Calculations on a Be-for-Zn substitution in zinc telluride (#181) (substitution level 1/12) with evGW@r²SCAN yield a computed widest gap near the Fermi level of 1.490 eV and a computed gap between filled and empty levels of 1.490 eV. When undoped ZnTe (F-43m) is measured, the band gap is 2.39 eV (2 K). With r2SCAN meta-GGA, we obtain for a Fe-for-Ru substitution in TaRuRhNi (#47) (substitution level 1/8) a lattice constant a of 3.683 Å, a lattice constant b of 3.824 Å, a lattice constant c of 3.881 Å, a mean distance from the doped site to its 12 nearest neighbours of 2.680 Å and a change in volume per atom of -0.219 %. Calculations on ordered Cs0.5Rb0.5NpCuS3 (#38) with DFT (PBEsol) yield a mean distance from Rb to its 13 nearest neighbours of 3.647 Å. With B3PW91, we obtain for wolframite-type GaTaO4 (P2/c) a computed band gap of 5.42 eV. Experiment gives it a band gap of 4.61 eV (powder, diffuse reflectance). Calculations on the LaPdSn2 (100) surface (#63) (9.0 Å thick layer) with HSE06 hybrid DFT (remark: doubtful: it includes the strain energy of another functional's geometry) yield a surface energy of 0.99 J/m2. Calculations on TiCu2F8 (#164) with SevenNet-0 (machine-learned potential) yield an elastic constant C11 of 66.02 GPa, an elastic constant C12 of 132.4 GPa, an elastic constant C13 of 72.21 GPa, an elastic constant C33 of 174.7 GPa, an elastic constant C44 of 23.61 GPa and a highest zone-centre vibration of the computed cell of 588.3 cm⁻¹. Calculations on a 2D sheet of ordered GeSe0.5Te0.5 (#11) (thickness of 2 layers) with optPBE-vdW yield an ionization potential of 4.43 eV. With r2SCAN meta-GGA, we obtain for a neutral Pd-on-S antisite in Pd3Ag2S (P4132) (24-atom cell) a density of states within about 0.4 eV of the Fermi level of 0.409 states/eV per atom. Calculations on an As-for-Al substitution in 413 MAX phase Ti4AlN3 (x_As = 12.5%) with HSE06 hybrid DFT yield a computed gap between filled and empty levels of 0.000 eV. Calculations on V4W3Mn (#123) with r2SCAN meta-GGA yield a density of states within about 0.2 eV of the Fermi level of 0.585 states/eV per atom. Calculations on ordered AlAs0.25P0.75 (#221) with SevenNet-0 (machine-learned potential) yield a shear modulus (Hill average) of 57.93 GPa, a Young's modulus (Hill average) of 148.3 GPa, a highest zone-centre vibration of the computed cell of 278.2 cm⁻¹, an energy of mixing from AlAs and AlP in the Fm-3m structure of 31.02 meV/atom, a Poisson's ratio (Hill average) of 0.280 and a longitudinal speed of sound in a polycrystal of 7.489 km/s. Calculations on HfO2 (Pbcn) with r2SCAN meta-GGA yield a volume of 12.1 Å³/atom. Experimentally, HfO2 (P21/c) has a volume of 11.53 Å³/atom (diffraction).